DFT results

crystal & symmetry & system & functional & remark & result & measured \\
\hline
Ac2La4O8IBr & No. 139 & - & PBEsol & - & volume per atom 20.5 Å³ per atom & - \\
ZnGa2S2TeSe & P1 & +1.6% uniaxial strain along [001], other dimensions held & HSE06 & - & ⟨d_NN⟩ 2.381 Å; distance from gallium to the closest atom in its first coordination shell 2.314 Å; maximum distance from Ga to its first-shell neighbors 2.604 Å & - \\
Fe2CoPt3 & P2/m & - & PET-OMat-S (machine-learned potential) & - & K_0 186 GPa & - \\
alpha-CF4 & C2/c & at 1 GPa & HSE06+D3 & - & calculated VBM–CBM gap 12.11 eV & - \\
MnAuNiAl & No. 47 & - & r2SCAN & not the ground state; doubtful: it relaxed to a cell whose proportions differ from the given one's by over 8% & K_0 142 GPa & - \\
MnCu3Te2Se2 & No. 35 & - & PBEsol+DMFT & - & calculated VBM–CBM gap 0.00 eV & - \\
Ti2Co3Al & No. 123 & -1.5% equibiaxial strain in (001) & PBEsol & - & lattice parameter along the a axis 2.862 Å; lattice parameter c 8.861 Å; density ρ 6.852 g/cc; ⟨d_NN⟩ 2.496 Å; distance from aluminum to the closest atom in its first coordination shell 2.494 Å; maximum distance from Al to its first-shell neighbors 2.494 Å & - \\
C18H10Cl2O2S2 & P-1 & at 3 GPa & r²SCAN+D4 & doubtful & electron band mass 4.55 m_e & - \\
AuSe & No. 87 & - & N12 & - & volume per atom 24.7 Å³ per atom & AuSe (C2/m): volume = 23.02 Å³/atom (diffraction) \\
TaW3S4Te4 & No. 6 & - & optPBE-vdW & - & electronic density of states near the Fermi level (within about 0.4 eV) 0.296 states/eV per atom & - \\
SrTaNO2 & No. 26 & +2% [010] uniaxial strain & PBEsol & - & calculated direct gap E_g,dir 1.093 eV & unstrained SrTaNO2 (I4/mcm): optical gap = 2.1 eV (powder, diffuse reflectance onset) \\
CsYMnCl6 & No. 149 & - & PBEsol & - & maximum local spin moment 4.326 μB & - \\
BaIrGe & No. 129 & - & r2SCAN & - & calculated VBM–CBM gap 0.00 eV & - \\
N & No. 20 & 1.5 GPa & MS1 & - & strong-absorption onset (α = 10 μm⁻¹) 8.567 eV; 589 nm reflectivity 3.416 %; 589 nm refractive index 1.453; optical extinction coefficient at a wavelength of 589 nm 0.000; 193 nm refractive index 1.604; optical extinction coefficient at a wavelength of 193 nm 0.000 & N2 (solid) at ambient pressure: refractive index = 1.22 (4 K) \\
CoPtNi2Cu4 & I4mm & - & r2SCAN & - & volume per atom 11.8 Å³ per atom & - \\
CaMgV4O10 & No. 38 & - & Hartree-Fock & - & volume per atom 13.6 Å³ per atom & - \\